Simulation summary

Calculations on Hf3 In1 Ti1 (Imm2, no. 44) (uniaxial strain ∥ [100]: +2%) with HSE06 yield a calculated E_gap of 0.00 eV. With MACE-MPA-0 (machine-learned potential), we obtain for Cd1 O1 Se1 Sr1 (P6₃mc, no. 186) a bulk modulus K of 47 GPa. With r²SCAN, we obtain for Ag2 Hg1 S3 Se1 Sn1 (Cm, no. 8) (uniaxial strain ∥ [010]: +2%, transverse dimensions constant) a calculated E_gap of 0.18 eV. Calculations on F2 H4 K1 Na5 (Cmmm, no. 65) with r²SCAN yield a directionally averaged hole effective mass (harmonic mean) of 1.492 m0, a maximum zone-centre phonon frequency ω_max of the modelled cell of 980.1 cm-1 and an excess enthalpy over a mechanical mixture of I4/mmm K₃H₂F and I4/mmm Na₃H₂F of 32.58 meV atom⁻¹. Calculations on zinc tin antimonide (I4̄2d, no. 122) (+1.5% (110) biaxial strain) with r²SCAN yield a strain perpendicular to the (110) plane of -0.839 %. Calculations on F6 Li2 Mo1 Na1 (R3̄, no. 148) (uniaxial strain ∥ [0001]: +1.5%) with LC-ωPBE yield a frequency of the lowest Γ-point optical mode (negative values denote imaginary frequencies) of 108.0 cm-1. Calculations on Al1 Ga1 Nb1 Ti1 (Pmmm, no. 47) with r²SCAN (remark: without LO-TO splitting) yield a maximum zone-center phonon frequency (no LO-TO splitting) of 333 cm-1. Calculations on ordered Mg₀.₂₅Cd₀.₇₅Te (R3m, no. 160) with PBEsol yield an atomic volume of 34.0 Å3/atom. Calculations on N4 Ru3 W1 (Pmm2, no. 25) with mBEEF yield a DOS near E_F (about ±0.2 eV) of 0.584 states/eV per atom. Calculations on RuTe2 (Pa-3) (at 1 GPa) with PBEsol+DMFT yield a calculated E_gap of 0.32 eV. When RuTe2 (Pa-3) at ambient pressure is measured, the band gap is 0.39 eV (single crystal, optical absorption). With LDA, we obtain for Lu1 N2 O3 Sc3 (Cm, no. 8) (remark: doubtful: it includes the strain energy of another functional's geometry) an enthalpy of formation of -2.98 eV/atom. Calculations on Al2 Ga1 In3 N6 (P3m1, no. 156) (+2.4% biaxial strain parallel to (0001), zero out-of-plane strain) with DD-r²SCANH yield a calculated E_g (direct) of 1.879 eV. Calculations on In1 Sr3 (P4/mmm, no. 123) with PBEsol yield a bulk modulus K of 18 GPa. With r²SCAN+D3(BJ)-ATM, we obtain for Cd2 S2 Se1 Te1 Zn2 (Cm, no. 8) an enthalpy of formation of -0.75 eV/atom. With HSE06, we obtain for Ti2BiAs3 (Fmm2) an atomic volume of 18.4 Å3/atom. Calculations on N1 O1 P1 (I2₁2₁2₁, no. 24) (uniaxial strain ∥ [100]: +1.6%, transverse dimensions constant) with HSE06 yield a calculated E_g (direct) of 7.240 eV. Calculations on Al1 Rh1 Ru1 (Cmcm, no. 63) (cell parameters taken from RuCoAl) with r²SCAN+rVV10 yield a DOS near E_F (about ±0.2 eV) of 0.984 states/eV per atom. Calculations on Nb3 Ta2 Ti1 (R3̄m, no. 166) with r²SCAN yield an enthalpy of formation of 0.12 eV/atom. Calculations on 4H-elemental silver (P6₃/mmc, no. 194) (uniaxial strain ∥ [112̄0]: +2.4%, transverse dimensions constant) with r²SCAN (remark: without LO-TO splitting) yield a maximum zone-center phonon frequency (no LO-TO splitting) of 161 cm-1. Calculations on ordered PbSe₀.₅S₀.₅ (C2/m, no. 12) with PBEsol yield a bulk modulus K of 57 GPa. With LDA, we obtain for K2 Li1 Na1 Te4 Zn2 (C222, no. 21) a conduction-band effective mass of 0.14 m0. Calculations on arsenic(III) selenide (C2/m, no. 12) (uniaxial strain ∥ [100]: -3%) with HISS yield a calculated E_gap of 1.12 eV. In the lab, unstrained As2Se3 (amorphous) shows an optical gap of 1.76 eV (298 K, Tauc gap). With r²SCAN+D3(BJ)+SOC, we obtain for Ru1 Zr3 (Immm, no. 71) a DOS near E_F (about ±0.2 eV) of 0.909 states/eV per atom and a mean Fermi speed of 3.504 10⁵ m/s. With PET-OMAD-S (machine-learned potential), we obtain for Sr3STe2 (P-3m1) an atomic volume of 32.6 Å3/atom. With PET-OMat-S+D3(BJ) (machine-learned potential), we obtain for NaBeAs (P-6m2) (remark: without LO-TO splitting) a maximum zone-center phonon frequency (no LO-TO splitting) of 601 cm-1. Calculations on Au1 In1 Pd2 (P4/mmm, no. 123) with rev-vdW-DF2 yield a frequency of the lowest Γ-point optical mode (negative values denote imaginary frequencies) of 95.78 cm-1. Calculations on ordered AuMg₀.₅Zn₀.₅ (P4/mmm, no. 123) with MACE-MPA-0 (machine-learned potential) yield an enthalpy of formation of -0.42 eV/atom. With r²SCAN+rVV10, we obtain for SnSSe (P21/m) a frequency of the lowest Γ-point optical mode (negative values denote imaginary frequencies) of 69.00 cm-1. Calculations on Ba2ZrTaO6 (Fm-3m) with PBEsol yield a DOS near E_F (about ±0.2 eV) of 0.190 states/eV per atom, an isotropic shear modulus μ (Hill approximation) of 92.04 GPa, a modulus of elasticity (Hill average) of 235.5 GPa, an elastic stiffness constant C11 of 350.4 GPa, an elastic stiffness constant C12 of 91.82 GPa and an elastic stiffness constant C44 of 73.12 GPa. With PET-MAD-S 1.6 (machine-learned potential), we obtain for Ge2 Pd1 Sr1 Zn1 (I4̄m2, no. 119) an enthalpy of formation of -0.60 eV/atom. With HSE06, we obtain for C1 Ge9 Sn2 (P3m1, no. 156) a calculated E_gap of 0.00 eV. With SOGGA, we obtain for Cd2MnTe3 (P63mc) (remark: not the ground state; doubtful) a conduction-band effective mass of 0.81 m0.